First-principles data

| crystal | space group | case | method | remark | result | experimental value |
|---|---|---|---|---|---|---|
| TaNi2Al | Fm-3m | - | LDA | - | computed E_gap 0.00 eV | band gap 0 eV (Heusler, a metal, no gap) |
| AgZn2GaO4 | I-42m | - | r2SCAN | - | formation energy per atom -1.45 eV atom⁻¹ | - |
| Zr3Co2Zn | P4/mmm | neutral Co-on-Zr antisite (next to 8 Co and 6 Zr), 24-atom cell, from the pure elements | r2SCAN | doubtful: the cells may be in different spin or electronic states, so their differences needn't come from the stated change | formation energy -1.39 eV | - |
| YIr2O6 | P-31m | - | MACE-MPA-0 (machine-learned potential) | not the ground state; without LO-TO splitting | highest phonon wavenumber at q = 0 (without LO–TO splitting) 608 cm^-1 | - |
| Ba2CoTaO6 | Fm-3m | - | r2SCAN | - | near-Fermi-level density of states (DOS, window half-width ≈ 0.4 eV) 0.006 states/eV per atom | - |
| In4SiCS2 | I-42m | - | PBEsol+D3 | - | effective mass of electrons 0.07 mₑ | - |
| Tl2Hg3Se4 | C2/c | - | DD-RSH-CAM | - | computed largest energy gap near the Fermi level 2.006 eV; computed HOMO-LUMO energy gap ΔEHL 2.006 eV | optical gap 1.57 eV (at an unstated temperature) |
| Ni3P (trinickel phosphide) | Cmcm | (001) slab, slab thickness = 13.1 Å | LDA | - | near-Fermi-level density of states (DOS, window half-width ≈ 0.2 eV) 0.607 states/eV per atom | - |
| A15 V3Sn | Pm-3n | arsenic substitutional on tin, substitution level 1/8 | PBEsol | - | near-Fermi-level density of states (DOS, window half-width ≈ 0.4 eV) 1.257 states/eV per atom | - |
| Sc2Pt4AlGe | Amm2 | - | r2SCAN | - | near-Fermi-level density of states (DOS, window half-width ≈ 0.2 eV) 0.264 states/eV per atom | - |
| PtTeCl2 | P-1 | ultrathin sheet, thickness of 2 layers | vdW-DF-cx | - | computed E_gap 1.31 eV | - |
| InGa2Al3Sb2P4 | P1 | - | PBEsol | - | formation energy per atom -0.29 eV atom⁻¹ | - |